orthorhombic indium monoiodide(001) slab (space group Cmcm), 11.7 Å film
functional: r2SCAN
electron affinity: 3.4 eV

hafnium(IV) sulfide, nanosheet
functional: LDA
electron affinity: 5.4 eV

PbCl2 (space group Fm-3m), (110) surface, 9.8 Å film
functional: HSE06
electron affinity: 2.9 eV

β-zirconium(II) iodide, nanosheet, 2 layers
functional: LDA
remark: doubtful: the result may have an error that comes from the set-up or the analysis
electron affinity: 3.7 eV

orthorhombic ordered Ga0.5Al0.5N(010) slab (space group Pmc21), 11.0 Å film
functional: r2SCAN
electron affinity: 3.5 eV

trigonal magnesium silicon nitride(11-20) slab (space group P3m1), 9.3 Å film
functional: r2SCAN
electron affinity: 2.7 eV

BiSbSeTe2 (space group R3m), sheet, 2 layers
functional: r²SCAN+rVV10
remark: doubtful
electron affinity: 5.1 eV

thortveitite-type magnesium diarsenate(110) slab, 10.2 Å film
functional: PBEsol
electron affinity: 4.4 eV

aluminium nitride(11-20) slab, 6.3 Å film
functional: r2SCAN
electron affinity: 2.8 eV
experiment: AlN (wurtzite, P63mc): electron affinity 1.9 eV (298 K)

monoclinic ZrSnS4 (space group P2/m), nanosheet, 2 layers
functional: HSEsol
electron affinity: 6.3 eV

Mg3P2 (space group P-3m1), (11-20) surface, 12.4 Å film
functional: HSE06
electron affinity: 3.1 eV

platinum disulphide, nanosheet
functional: PBE
electron affinity: 4.6 eV

W4S3O5, nanosheet
functional: LDA
remark: doubtful
electron affinity: 4.1 eV

BN (space group P-6m2), sheet, 5 layers
functional: PBE0@PBE
electron affinity: 0.6 eV
experiment: BN (cubic, F-43m): electron affinity -0.3 eV

ZnHgSSe (space group R3m), (11-20) surface, 8.1 Å film
functional: PBEsol
electron affinity: 4.5 eV

wurtzite Si0.5Ge0.5(11-20) slab (space group P63mc), 7.8 Å film, hydrogen-capped
functional: LDA
electron affinity: 3.4 eV

Al4GeO8 (space group C2/m), (001) surface, 15.1 Å film
functional: PBE
electron affinity: 4.6 eV

monoclinic ordered Sb2Se1.5Te1.5 (space group Pm), nanosheet, 1 layer
functional: PBE+D3(BJ)
remark: doubtful
electron affinity: 4.2 eV

ordered SnS1.5Se0.5, Zr incorporated on the Sn sublattice (Zr_{Sn}) (next to 5 S and 1 Se) in a sheet, 1 in 12
functional: PBEsol
electron affinity: 5.5 eV

rhombohedral ordered Sn0.25Si0.25Ge0.5(11-20) slab (space group R3m), 8.2 Å film, hydrogen-capped
functional: PBE
electron affinity: 3.5 eV

ScAlN2 (space group P3m1), (11-20) surface, 5.0 Å film
functional: PBEsol
electron affinity: 2.6 eV

tetragonal Mg2SnSiN4(100) slab (space group I-4), 4.7 Å film
functional: PBE+D3
electron affinity: 3.5 eV

monoclinic WMo2S3Se3 (space group Cm), nanosheet, 1 layer
functional: optB88-vdW
remark: doubtful
electron affinity: 3.7 eV

rhombohedral diantimony trisulfide (space group R-3m), nanosheet, 1 layer
functional: optB88-vdW
electron affinity: 5.6 eV

Sb2STe2, neutral S vacancy (V_{S}) in a sheet, 35-atom cell
functional: HSEsol
remark: doubtful
electron affinity: 4.9 eV

CdHgCl4 (space group C2/m), sheet, 2 layers
functional: HSEsol
electron affinity: 4.8 eV

monoclinic BiSbTe3 (space group P2/m), nanosheet, 1 layer
functional: PBE+D3
electron affinity: 4.3 eV

monoclinic Ga3AlAs2P2(010) slab (space group Cm), 9.8 Å film
functional: PBEsol
electron affinity: 4.5 eV

h-gallium monotelluride, nanosheet, 1 layer
functional: LDA
electron affinity: 4.0 eV

tetragonal Sc2AlN3(110) slab (space group I4/mmm), 8.8 Å film
functional: rev-vdW-DF2
electron affinity: 3.1 eV

monoclinic indium(II) selenide, nanosheet, 4 layers
functional: r²SCAN+D3(BJ)
electron affinity: 4.0 eV
experiment: InSe (layered, R3m): electron affinity 4.45 eV (few layers)

Ga5As4Sb (space group Cm), (010) surface, 8.2 Å film
functional: PBEsol
electron affinity: 4.0 eV